Calculated properties

MS-PBEl run on Ti2Pt3S3Se7 [P3m1], +5.4% shear strain between [11-20] and [1-100] finished: density of states within about 0.4 eV of the Fermi level = 0.215 states/eV per atom
r2SCAN run on MgAg2GeSe4 [Aem2] finished: volume = 26.2 Å³/atom
r2SCAN run on Cu2GeSTe2 [Imm2] finished: volume = 23.8 Å³/atom
TM run on In2TiS3 [P21/m] (remark: doubtful: it includes the strain energy of another functional's geometry) finished: formation energy = -0.88 eV/atom
r2SCAN run on GeIn4STe6 [P-3m1] (remark: doubtful: it includes the strain energy of another functional's geometry) finished: formation energy = -0.32 eV/atom
HSE06 run on ordered AlP0.4As0.2Sb0.4 [R3m], ordered, space group R3m, 14% unlike pairs finished: computed band gap = 0.98 eV
r2SCAN run on MoRb2OCl5 [I4mm], -1% isotropic strain within the (110) plane (remark: doubtful) finished: hole mass (harmonic mean over directions) = 2.363 m_e
PBEsol+SOC run on FeCu7 [I4/mmm], on the lattice of FePd7 finished: computed band gap = 0.00 eV
r2SCAN run on AgBaPO4 [I-4] finished: volume = 18.8 Å³/atom
TM run on Cu3Nb [Fm-3m] finished: formation energy = 0.09 eV/atom
PET-OMat-S (machine-learned potential) run on ordered FeCo2Si1.5Ge0.5 [Pmm2], uniaxial strain ε = +1% along [001] finished: volume = 12.2 Å³/atom
DD-r2SCANH run on AgYSSe [P21], 2 GPa finished: computed smallest direct gap = 2.051 eV
r2SCAN run on ZnAuAgSiS4 [I-4], +2% isotropic strain within the (001) plane finished: computed band gap = 1.20 eV
GFN1-xTB (tight binding) run on HfTi3CN3 [P4/mmm] (remark: without LO-TO splitting) finished: highest zone-center phonon frequency = 683 cm-1
r2SCAN+SOC run on Y5Zr3N8 [R-3m] finished: density of states within about 0.4 eV of the Fermi level = 0.210 states/eV per atom
SCAN+rVV10 run on ordered MgGe0.5Si0.5P2 [I-4] finished: formation energy = -0.45 eV/atom
HISS run on C18H10Cl2 [P-1], 2 GPa (remark: doubtful) finished: mean electron effective mass = 3.50 m_e
GW (G0W0 from PBEsol) run on SnHfS4 [P-3m1] finished: computed smallest direct gap = 2.423 eV
LDA run on InCdSbTe [R3m] finished: formation energy = -0.16 eV/atom
r2SCAN run on Pd2ScSb [Fm-3m] finished: formation energy = -0.86 eV/atom
r2SCAN+D3(BJ)-ATM run on Cu3Y3CdMg2 [Amm2], -1.5% isotropic strain within the (001) plane finished: density of states within about 0.2 eV of the Fermi level = 0.736 states/eV per atom, energy relative to the unstrained cell = 3.425 meV/atom, mean in-plane stress, positive in tension = -1.710 GPa
r2SCAN run on ScSeTe [P-1] finished: hole mass (harmonic mean over directions) = 0.218 m_e, shear modulus (Hill average) = 24.42 GPa, Young's modulus (Hill average) = 62.17 GPa, Poisson's ratio (Hill average) = 0.273, longitudinal speed of sound in a polycrystal = 3.876 km/s
MGGAC run on M'-type TaYO4, shear strain of +3.6% between the [010] and [001] directions finished: mean electron effective mass = 1.81 m_e
r2SCAN run on Al4Au4PdNi3Pt4 [I4mm] finished: formation energy = -0.51 eV/atom
PBEsol run on CaBe2Ge2-type Pt2LaGe2 finished: volume = 19.0 Å³/atom
r2SCAN run on V5MgO12 [C2], uniaxial strain ε = -1% along [100] finished: largest spin moment on one atom = 1.729 μB, energy relative to the unstrained cell = 0.390 meV/atom, uniaxial stress, positive in tension = -0.925 GPa
optB88-vdW run on Fe4Mn [C2/m] finished: density of states within about 0.2 eV of the Fermi level = 1.016 states/eV per atom, spin polarisation near the Fermi level = 39.21 %, largest spin moment on one atom = 2.127 μB
SevenNet-l3i5 (machine-learned potential) run on Ag2CuPbSe4 [I-4] finished: lowest optical phonon at the zone centre (negative if imaginary) = 26.51 cm⁻¹
r2SCAN+SOC run on Au5CaSi2 [Immm] (remark: doubtful: it includes the strain energy of another functional's geometry) finished: formation energy = -0.34 eV/atom
HSE06 run on RuGe [C2/m], using the CoGe cell parameters finished: computed band gap = 0.00 eV; vs measured: unstrained RuGe (B20 cubic, P213): band gap = 0.15 eV (ceramic, electrical resistivity)
r2SCAN run on Sr2SiO4 [I4/mmm] finished: volume = 12.0 Å³/atom
r2SCAN0 run on BaSn2Te3 [P-3m1], P3m1 order with 17% unlike pairs finished: computed band gap = 1.43 eV